Calculated properties

- Sc4PAsSb2 in P2/m: PET-OMat-S (machine-learned potential) heat of formation -1.16 eV atom⁻¹
- Zn2Nb in I4/mmm: DFT-HSE06 incompressibility 126 GPa
- PbBa2F6 in Immm: DFT (LDA) calculated band gap 4.75 eV
- γ-AlTi: r²SCAN+rVV10 (remark: doubtful: it includes the strain energy of another functional's geometry) heat of formation -0.45 eV atom⁻¹ [observed: formation enthalpy = -72.7 kJ/mol]
- Ba5Sb2OTe in P4/mmm: DFT-HSE06 heat of formation -1.73 eV atom⁻¹
- ScTlFr2Cl6 in Fm-3m: AK13 hole effective mass (harmonic mean over directions) 0.792 m₀
- LaMg2 in Fd-3m: DFT-PBEsol atomic volume 27.2 Å³/atom [observed: volume = 28.49 Å³/atom (295 K, diffraction)]
- Rh2In3 in P-3m1: DFT-PBEsol (remark: without LO-TO splitting) highest phonon wavenumber at q = 0 (without LO–TO splitting) 202 cm-1
- AuCs5SOSe in P4mm: r²SCAN+D4 atomic volume 43.5 Å³/atom
- PbCdSn2Sb4 in I-4: SCAN+rVV10 heat of formation 0.12 eV atom⁻¹
- NiTaHf2 in P4/mmm: DFT-PBEsol heat of formation -0.17 eV atom⁻¹
- ordered IrIn0.5Ga0.5 in P4/mmm: MACE-MPA-0 (machine-learned potential) atomic volume 15.6 Å³/atom
- Ca2SrAs2 in P-3m1, biaxially strained by +1.2% in the (0001) plane: DFT-PBEsol atomic volume 29.9 Å³/atom
- Ir2SmGe2 in I4/mmm: TM (remark: doubtful: the cell isn't fully relaxed) heat of formation -0.79 eV atom⁻¹
- CaS3 in Aea2, biaxially strained by -2.25% in the (001) plane: vdW-DF2 calculated minimum direct band gap 0.933 eV
- Zn3V2 in P-1: WC net spin moment 0.11 μ_B/atom
- AgIO4 in I41/a: LAK atomic volume 14.7 Å³/atom [observed: volume = 14.51 Å³/atom (diffraction)]
- Hg2Al in P21/m, on the lattice of Ag2Al: DFT-HSE06 density of states N(E) averaged over approximately EF ± 0.2 eV 0.294 states/eV per atom
- MgSi2 in R-3m: r²SCAN+rVV10 atomic volume 19.0 Å³/atom
- AlZr4 in I4/m: DFT-HSE06 elastic stiffness constant C33 132.1 GPa, elastic stiffness constant C44 59.04 GPa, Voigt-Reuss-Hill Poisson ratio ν_VRH 0.295, polycrystalline longitudinal sound velocity 5.068 km/s, polycrystalline transverse sound velocity 2.735 km/s, Debye temperature ΘD from the average sound velocity 325.8 K
- AuNaSe2 in C2/m: vdW-DF (remark: doubtful: it relaxed to a cell whose proportions differ from the given one's by over 8%) heat of formation -0.47 eV atom⁻¹
- IrNaK2H6 in Fm-3m, biaxially strained by -1.6% in the (110) plane: DFT (LDA) calculated minimum direct band gap 2.454 eV
- montroydite (HgO) in Pnma, biaxially strained by -1% in the (001) plane: rVV10 strain-induced change in total energy 0.867 meV/atom, mean in-plane normal stress in the tension-positive convention -0.810 GPa
- BeCdSe2 in I-42d: r²SCAN+D4 hole effective mass (harmonic mean over directions) 0.407 m₀